First-principles data

crystal & symmetry & observed & functional & V/N [Å³/atom] \\
\hline
cubic RbClO$_{4}$ & - & volume = 18.65 Å³/atom (diffraction) & DFT (r2SCAN) & 18.4 \\
FeY$_{3}$Li$_{3}$Ge$_{2}$ & P$\bar{6}$2m & - & DFT-PBE & 20.6 \\
NiRe & Pmma & - & DFT-PBE & 12.8 \\
CaPt5Zn2 & I4/mmm & - & DFT (r2SCAN) & 15.6 \\
Fe$_{2}$Na$_{2}$F$_{7}$ & Imma & - & r²SCAN+U & 13.0 \\
Mg$_{2}$SbN$_{3}$ & Aem2 & - & DFT (r2SCAN) & 14.2 \\
Na2RhTiO6 & R3 & - & DFT (r2SCAN) & 12.0 \\
Rh$_{4}$Zr$_{3}$Ge$_{4}$ & Immm & - & DFT (r2SCAN) & 16.5 \\
Bi$_{4}$NiLa$_{2}$ & P$\bar{4}$m2 & - & r²SCAN+rVV10 & 29.2 \\
tetragonal PdO & P42/mmc & volume = 12.23 Å³/atom (diffraction) & DFT (r2SCAN) & 12.5 \\
AuBi$_2$Pr & P4/nmm & - & r²SCAN+rVV10 & 27.1 \\
InFeSr$_{2}$O$_{5}$ & Ima2 & - & r²SCAN+U & 14.8 \\
Rh$_{3}$Os$_{2}$Lu$_{2}$B$_{4}$ & Fmmm & - & DFT (r2SCAN) & 13.4 \\
Co$_{3}$B$_{2}$O$_{6}$ & I$\bar{4}$3m & Co3B2O6 (Pnnm): volume = 9.49 Å³/atom (diffraction) & r²SCAN+U & 13.1 \\
CdIr$_{3}$Ba$_{2}$ & R$\bar{3}$m & - & DFT (r2SCAN) & 21.6 \\
GaRh$_{2}$NaAs & I4mm & - & r²SCAN+rVV10 & 17.4 \\